* NaSnGaF6 (P312): HSE06 calculated E_g 5.0 eV
* AlPO4 (Cmmm, No. 65): PBEsol+D3 calculated E_g 3.1 eV [experiment: AlPO4 (phase not stated): optical gap = 8.1 eV]
* YSc4GaN6 (P-3m1, No. 164), on the lattice of YSc4InN6: r²SCAN-L calculated E_g 0.6 eV
* Sn3ZnSSe3 (R3m): HSE06 calculated E_g 0.0 eV
* Na2Li2SnO4 (C2/m, No. 12): HSE06 calculated E_g 3.9 eV
* L12 ZrRh3 (Pm-3m), +1.2% biaxial strain in the (111) plane: LDA (VWN) calculated E_g 0.0 eV
* SrLa2O2F4 (I4/mmm, No. 139): DD-RSH-CAM calculated E_g 6.2 eV
* Fr2NaGaF6 (Fm-3m): HSE06 calculated E_g 7.7 eV
* Cu2ZnSiS4 (Pc), +1.2% biaxial strain in the (100) plane: DD-r²SCANH calculated E_g 3.2 eV [experiment: unstrained Cu2ZnSiS4 (orthorhombic, wurtzite-derived, Pmn21): band gap = 3.04 eV]
* Ir3Pd3Ge2Si (Amm2, No. 38): HSE06 calculated E_g 0.0 eV
* beta-NiAl, -1% uniaxial strain along [110]: HSE06 calculated E_g 0.0 eV [experiment: unstrained NiAl (CsCl structure, Pm-3m): band gap = 0 eV (metallic, no gap)]
* Rb2ZrCl6 (R-3): vdW-DF-cx calculated E_g 3.4 eV
* InAlO3 (R3m, No. 160), at 3 GPa: TASK calculated E_g 4.0 eV
* AuSiAs (R3m), -3% uniaxial strain along [11-20]: HSE06 calculated E_g 1.0 eV
* YSbO2F2 (P-4m2, No. 115): optB88-vdW calculated E_g 1.3 eV
* In2Al2As3Bi (Pmm2): TASK calculated E_g 0.6 eV
* Ga2Se2Te (I41md, No. 109), -1.5% biaxial strain in the (110) plane: r²SCANh calculated E_g 2.6 eV
* chalcopyrite MgSiAs2: RS-DDH calculated E_g 1.8 eV [experiment: optical gap = 1.83 eV (at an unstated temperature)]
* InAlPAs (Pmm2, No. 25), -3.6% biaxial strain in the (010) plane, other dimensions held: PBEsol calculated E_g 0.8 eV
* Zr4AgAl3 (Pmmm, No. 47): HSE06 calculated E_g 0.0 eV
* Pb4CdS5 (R-3m, No. 166), on the lattice of Pb4CdSe5: B1WC calculated E_g 1.3 eV
* full-Heusler Sr2AuBi: LDA (VWN) calculated E_g 0.4 eV
* N2O (Pnma), at 1 GPa: r2SCAN calculated E_g 6.3 eV
* NiPt2Co (P4/mmm): LDA (VWN) calculated E_g 0.0 eV
* Bi2H2ClI3 (P3m1): LDA (VWN) calculated E_g 0.8 eV
* AgCuAl2Te4 (I-4, No. 82), +1% biaxial strain in the (100) plane: GW (G₀W₀@HSE06) calculated E_g 2.3 eV
* BeGeN2 (I-42d), +2.4% biaxial strain in the (001) plane, other dimensions held: GLLB-SC calculated E_g 4.8 eV [experiment: unstrained BeGeN2 (Pmc21): band gap = 4.9 eV (powder, diffuse reflectance)]
* InGaAlVAs4 (Pm, No. 6), +0.8% uniaxial strain along [100]: HSE06 calculated E_g 1.2 eV
* In3GaAlAs5 (R3m, No. 160): vdW-DF3-opt2 calculated E_g 0.0 eV
* CdHfZn4 (P6/mmm): HSE06 calculated E_g 0.0 eV
* BaSr2Tl3S3Cl3 (Cm, No. 8), +2% biaxial strain in the (001) plane, other dimensions held: r²SCAN+SOC calculated E_g 2.8 eV
* Ca3VN3 (Cmcm, No. 63): HSE06 calculated E_g 1.9 eV